Task: estimate the PBE0@PBE result for ordered Mg0.5Zn0.5O (P3m1, no. 156) ((10-10) in-plane biaxial strain of -1%).
Answer: computed smallest direct gap 4.963 eV
As measured, Mg0.5Zn0.5O (alloy, P63mc) has a band gap of 4.5 eV (film).

Task: estimate the PBE result for Si6Ta2V (C222, no. 21) (+3% (001) biaxial strain, out-of-plane dimension fixed).
Answer: mean distance to the nearest neighbour 2.561 Å, shortest distance from Si to its first shell of neighbours 2.539 Å and longest distance from Si to its first shell of neighbours 2.952 Å

Task: estimate the PBE result for CaGa4O7 (C2/c) (+1% biaxial strain in the (001) plane).
Answer: computed band gap 2.5 eV

Task: estimate the PET-OMAD-S (machine-learned potential) result for C2TaW (Imma, no. 74).
Answer: energy relative to the R-3m order 10.91 meV/atom

Task: estimate the PET-OMat-S (machine-learned potential) result for TlScTe2 (P4/mmm).
Answer: volume 28 Å³ per atom

Q: What does PBE give for ScRuGe2 (Fm-3m)?
A: The lowest optical phonon at the zone centre (negative if imaginary) is 87.19 cm⁻¹.

Task: estimate the PBE+D3(BJ) result for CdSSeZn (P3m1, no. 156) ((0001) in-plane biaxial strain of -1.2%).
Answer: volume 23 Å³ per atom

Task: estimate the PBEsol+U result for MnTe (R-3m, no. 166).
Answer: volume 25 Å³ per atom
In the lab, MnTe (P63/mmc) shows a volume of 25.25 Å³/atom (diffraction).

Q: What does PBEsol+D3 give for ordered Ga0.5Al0.5N (P3m1, no. 156) (P3m1 ordered phase, 12% dissimilar pairs) (remark: doubtful: it includes the strain energy of another functional's geometry)?
A: The energy of formation is -1.0 eV per atom.

Q: What does EAM (force field) give for Ag3Al3Cu4 (P3m1, no. 156)?
A: The elastic constant C44 is 26.39 GPa, the Poisson's ratio (Hill average) is 0.372, the longitudinal speed of sound in a polycrystal is 4.587 km/s, the transverse speed of sound in a polycrystal is 2.073 km/s and the elastic Debye temperature is 281.8 K.

Q: What does PBEsol give for Pb3SSe2 (C2/m) (+3.6% biaxial strain in the (001) plane) (remark: doubtful: it relaxed to a cell whose proportions differ from the given one's by over 8%)?
A: The volume is 28 Å³ per atom.

Task: estimate the PBEsol result for C2N3Nb4V (P-6m2, no. 187).
Answer: density of states within about 0.2 eV of the Fermi level 0.489 states/eV per atom

Q: What does PBEsol give for InNiSb2 (P-4m2, no. 115)?
A: The density of states within about 0.2 eV of the Fermi level is 0.451 states/eV per atom, the mean Fermi velocity is 5.189 10⁵ m/s, the shear modulus (Hill average) is 7.39 GPa, the Young's modulus (Hill average) is 21.21 GPa, the elastic constant C11 is 101.5 GPa and the elastic constant C12 is 58.77 GPa.

Q: What does LDA give for O6PbSr2Zr (P4/mmm, no. 123) (remark: without LO-TO splitting)?
A: The top optical phonon is 815 cm⁻¹.

Q: What does rev-vdW-DF2 give for ordered W0.5Mo0.5Te2 (P-6m2, no. 187) ((0001) in-plane biaxial strain of -1.6%)?
A: The volume is 25 Å³ per atom.

Task: estimate the r2SCAN+D4 result for Ba3SSe2 (P-6m2).
Answer: computed band gap 2.4 eV

Q: What does SevenNet-l3i5 (machine-learned potential) give for AgIn3 (Cmmm, no. 65) (remark: doubtful: it relaxed to a cell whose proportions differ from the given one's by over 8%)?
A: The volume is 25 Å³ per atom.

Task: estimate the PET-OMat-S (machine-learned potential) result for InGa2BSb4 (P3m1).
Answer: volume 29 Å³ per atom

Task: estimate the LDA result for Nb3Sb (Pm-3n) (-3.6% biaxial strain in the (001) plane).
Answer: density 9.903 g/cm³, mean distance to the nearest neighbour 2.609 Å, shortest distance from Nb to its first shell of neighbours 2.479 Å, longest distance from Nb to its first shell of neighbours 3.216 Å and strain normal to the (001) plane 2.632 %
Experiment gives unstrained Nb3Sb (β-W, Pm-3n) a density of 8.83 g/cm³.

Task: estimate the GFN1-xTB (tight binding) result for GeSi11 (Cm).
Answer: bulk modulus 83 GPa

Task: estimate the PET-OMAD-S (machine-learned potential) result for GaHgSeTe (P4/mmm, no. 123).
Answer: lowest optical phonon at the zone centre (negative if imaginary) -72.52 cm⁻¹

Q: What does PBEsol give for anti-K2NiF4-type Ca4OP2?
A: The computed band gap is 1.1 eV.

Q: What does PBE give for LiNaO6Ta2 (R3, no. 146)?
A: The volume is 12 Å³ per atom.

Task: estimate the PBE result for CrN2W (P3m1, no. 156).
Answer: computed band gap 0.0 eV

Q: What does LDA give for B3GaN2P2 (P3m1, no. 156)?
A: The density of states within about 0.2 eV of the Fermi level is 0.183 states/eV per atom.

Q: What does LDA give for ordered Ga2S1.5Te1.5 (Immm, no. 71)?
A: The energy of formation is -0.2 eV per atom.

Q: What does PBE+U give for Ca3CoGe5O14 (P321, no. 150)?
A: The net moment is 0.1 μB per atom.

Task: estimate the PBE result for alpha-BiFeO3 (+1% axial strain along [11-20] at fixed cross-section) (remark: not the ground state).
Answer: mean distance to the nearest neighbour 2.061 Å, shortest distance from Bi to its first shell of neighbours 2.350 Å and longest distance from Bi to its first shell of neighbours 2.496 Å

Task: estimate the LDA result for CsPbFBr2 (P4/mmm) (remark: doubtful; without LO-TO splitting).
Answer: top optical phonon 210 cm⁻¹

Task: estimate the PET-OMAD-S (machine-learned potential) result for ordered Sn0.25Si0.25Ge0.5 (I-42d, no. 122) ((001) in-plane biaxial strain of -1.5%).
Answer: energy relative to the unstrained cell 3.088 meV/atom and mean in-plane stress, positive in tension -1.374 GPa

Q: What does PET-OMAD-S (machine-learned potential) give for Mo4SSe4Te3 (Pm, no. 6) (remark: doubtful: it includes the strain energy of another functional's geometry)?
A: The energy of formation is -0.5 eV per atom.

Task: estimate the PBE result for MgGeN2 (R3m).
Answer: bulk modulus 129 GPa